DFT results

LAK run on wurtzite indium nitride, under biaxial strain of -0.75% in the (0001) plane finished: calculated smallest direct gap = 0.237 eV; vs expt.: unstrained InN (P63mc): band gap 0.7 eV (300 K, direct)
r2SCAN meta-GGA run on L12 FePd3 (remark: doubtful) finished: N(E) within ~0.2 eV of EF = 0.612 states/eV per atom
PBE+U run on Ca4Fe6MoO16 in Fmm2, #42 finished: mean atomic volume = 17.5 Å3/atom
DFT (PBEsol) run on CdPb3Se4 in C2/m, #12, under biaxial strain of +3% in the (100) plane finished: mean atomic volume = 27.5 Å3/atom
DFT (PBE) run on CoMnNi3Pd3 in P-4m2, #115, under biaxial strain of -3% in the (001) plane finished: mean atomic volume = 12.7 Å3/atom
PBEsol+D3 run on Hg6S5Se in P3m1, #156 (remark: doubtful: it includes the strain energy of another functional's geometry) finished: ΔHf = -0.25 eV/atom
HSE06@PBE run on Ga2AlAs3 in Imm2, +0.8% uniaxial strain along [010] finished: calculated smallest direct gap = 1.561 eV
DFT (PBE) run on cubic germanium selenide, pressure: 2 GPa finished: mean atomic volume = 21.9 Å3/atom; vs expt.: GeSe (Pnma) at ambient pressure: volume 22.91 Å³/atom (diffraction)
r2SCAN meta-GGA run on Al3CuLa in I4mm, #107 finished: ΔHf = -0.52 eV/atom
DFT (PBEsol) run on LiSbZr2Se6 in Pmm2, at 2 GPa finished: mean atomic volume = 27.1 Å3/atom
DFT (PBE) run on WZrTiS6, sheet finished: E_vac − EF = 5.51 eV
GFN1-xTB (tight binding) run on γ-Si3N4 in Fd-3m, +0.8% biaxial strain in the (110) plane finished: calculated smallest direct gap = 4.343 eV; vs expt.: unstrained Si3N4 (c (cubic), Fd-3m): band gap 4.8 eV
mBJ run on HfO8SiSnZr in Pmmm, #47 finished: hole conductivity effective mass (directional harmonic mean) = 2.963 m_0
HSE06@PBE run on NaBiF4 in R-3m finished: calculated smallest direct gap = 5.975 eV
DFT (PBE) run on K2O7Si2Sr2 in P-3, #147 finished: density = 3.021 g/cm^3, mean NN distance = 1.911 Å, a = 5.778 Å, cell length c = 8.014 Å, average of the 3 shortest interatomic distances from the Sr site = 2.337 Å
TPSS run on tetragonal barium titanate finished: mean atomic volume = 13.0 Å3/atom; vs expt.: volume 12.86 Å³/atom (diffraction)